First-principles data

hexagonal AuCaSb [P6₃mc], -1.2% uniaxial strain along [1-100] by optB86b-vdW => theoretical band gap 0.00 eV
orthorhombic Al₂GaN₃ [Immm], -1.5% biaxial strain in the (010) plane by GGA-PBEsol => theoretical band gap 2.65 eV; vs experiment: Al2GaN3 (alloy, P63mc): band gap 4.87 eV (film, optical transmittance and reflectance)
MnRh2Al3 [P4/mmm], +3% biaxial strain in the (110) plane, other dimensions held by HSE (remark: doubtful: the cells may be in different spin or electronic states, so their differences needn't come from the stated change) => spin polarisation in the vicinity of the Fermi level -28.59 %, maximum atom-resolved spin moment 4.100 μ_B, elastic strain energy 14.25 meV atom⁻¹, direction-averaged in-plane stress σip (positive for tension) 5.452 GPa
cubic Au₇Pd [Fm-3m] by PET-OMAD-S (machine-learned potential) => vL (polycrystal) 3.305 km s⁻¹, polycrystalline transverse sound velocity 1.198 km s⁻¹, Debye characteristic temperature from elastic data 158.8 K
Y2Au2Ga [Cmmm] by HSE => atomic volume 22.3 Å³/atom
tetragonal AlIn₂La [P4/mmm] by GGA-PBEsol => ΔHf -0.43 eV/atom
NbTa2C2 [R-3m] by HSE => bulk modulus B0 290 GPa
BeZnSnPbP4 [I-4] by PET-OMat-S (machine-learned potential) => stiffness matrix element C44 51.91 GPa, Poisson's ratio from the Hill-averaged bulk and shear moduli 0.246, vL (polycrystal) 4.901 km s⁻¹, polycrystalline transverse sound velocity 2.844 km s⁻¹, Debye characteristic temperature from elastic data 334.3 K
K2CaSnO4 [P2/m] by MACE-MPA-0+D3(BJ) (machine-learned potential) => atomic volume 15.0 Å³/atom
monoclinic Au₂LuO₆Sc [P2/m], +3% biaxial strain in the (100) plane by mBEEF => atomic volume 14.1 Å³/atom
trigonal Pb₃S₂Se₄Sn₃ [P-3m1], +0.75% uniaxial strain along [1-100] by r²SCAN => unit-cell parameter a 4.285 Å, unit-cell edge length c 20.86 Å, ρ 6.831 g cm⁻³, average distance from each atom to its closest neighbor 3.000 Å, shortest Pb nearest-neighbour distance 2.989 Å, distance from lead to the furthest atom in its first coordination sphere 3.084 Å
tetragonal Au₃BaGa [I4mm] by GGA-PBEsol => N(E) within ~0.2 eV of EF 0.464 states/eV per atom, isotropic shear modulus μ (Hill approximation) 9.44 GPa, modulus of elasticity (Hill average) 27.22 GPa, stiffness matrix element C11 110.8 GPa, stiffness matrix element C12 42.78 GPa, stiffness matrix element C13 77.30 GPa
ZrTiNbAu [P4mm] by HSE (remark: doubtful) => mean Fermi speed 4.223 10⁵ m/s
monoclinic ordered Hg₀.₅Zn₀.₅Se [Cm], at 4 GPa by Stillinger-Weber (force field) (remark: without LO-TO splitting) => highest optical phonon frequency at Γ 338 cm⁻¹
OsBi2 [Pnnm] by LAK => ΔHf 0.51 eV/atom
monoclinic ordered YAl₀.₅Ga₀.₅O₃ [P2₁/c] by MACE-MPA-0+D3(BJ) (machine-learned potential) => atomic volume 10.7 Å³/atom
monoclinic ordered Al₀.₄In₀.₂Ga₀.₄As [Cm], +2.4% biaxial strain in the (010) plane by r²SCAN => theoretical min. direct gap 0.785 eV
orthorhombic TaZnZr [Imma] by GGA-PBEsol (remark: without LO-TO splitting) => highest optical phonon frequency at Γ 263 cm⁻¹
monoclinic ordered W₀.₅Mo₀.₅Te₀.₅SSe₀.₅ [Pm] by PBEsol+DMFT => theoretical band gap 0.83 eV
tetragonal Ba₃Lu₂O₇ [I4/mmm], -1% biaxial strain in the (110) plane by r²SCAN => atomic volume 16.5 Å³/atom
Cu2CdGeS2Se2 [Fmm2], -3.6% biaxial strain in the (001) plane by r²SCAN => elastic strain energy 14.96 meV atom⁻¹, direction-averaged in-plane stress σip (positive for tension) -3.199 GPa
Ba2LaZrO6 [C2/m], -2.4% uniaxial strain along [010] by MACE-MPA-0 (machine-learned potential) (remark: without LO-TO splitting) => highest optical phonon frequency at Γ 633 cm⁻¹
tetragonal Ge₂Ni₂Sr [I4/mmm] by r2SCAN+SOC => N(E) within ~0.2 eV of EF 0.588 states/eV per atom
trigonal ordered Ga₀.₇₅Al₀.₂₅As₀.₂₅Sb₀.₇₅ [P3m1], -1% uniaxial strain along [11-20] by PET-OMAD-S (machine-learned potential) => atomic volume 27.1 Å³/atom
tetragonal ordered Zr₀.₅Ti₀.₅AgIn [P-4m2] by GGA-PBEsol => theoretical band gap 0.00 eV
cubic ordered Ba₀.₂₅Sr₀.₇₅O [Pm-3m], -1% biaxial strain in the (001) plane by LDA+SOC (remark: without LO-TO splitting) => highest optical phonon frequency at Γ 317 cm⁻¹
cubic AlPt₂V [Fm-3m] by r2SCAN+rVV10 => N(E) within ~0.2 eV of EF 0.635 states/eV per atom, mean Fermi speed 4.709 10⁵ m/s, spin polarisation in the vicinity of the Fermi level 28.10 %, maximum atom-resolved spin moment 1.981 μ_B
orthorhombic CuSe₃SrY [Cmcm] by GGA-PBEsol (remark: without LO-TO splitting) => highest optical phonon frequency at Γ 208 cm⁻¹
monoclinic Ba₂BiO₂SbTe₃ [Cm] by DD-RSH-CAM => theoretical band gap 1.36 eV
triclinic AlCl₅H₂ [P1] by HSE06+D3(BJ) => effective mass of electrons 0.48 mₑ
tetragonal CuIrTi [I4mm] by GGA-PBEsol => lowest q = 0 optical phonon frequency ν_opt (minus sign if imaginary) 166.9 cm⁻¹
1T-hafnium disulphide, +1% uniaxial strain along [1-100] by HSE06+D3(BJ) => theoretical min. direct gap 2.780 eV